Computed values

formula & space group & case & experiment & functional & calculated band gap [eV] \\
\hline
ordered Mg$_{0.25}$Zn$_{0.75}$Te & No. 121 & +0.8% uniaxial strain along [110] & unstrained Mg0.25Zn0.75Te (alloy, F-43m): band gap 2.4 eV (UV-vis-NIR transmittance) & HSE06@PBE & 2.29 \\
rhombohedral GeSe & - & at 2 GPa & GeSe (orthorhombic) at ambient pressure: band gap 1.2 eV (approximate value) & DFT (PBE) & 0.36 \\
RuBiO$_3$ & No. 161 & - & - & LAK & 0.00 \\
TiFe$_2$PbO$_6$ & No. 146 & - & - & PW91 & 0.87 \\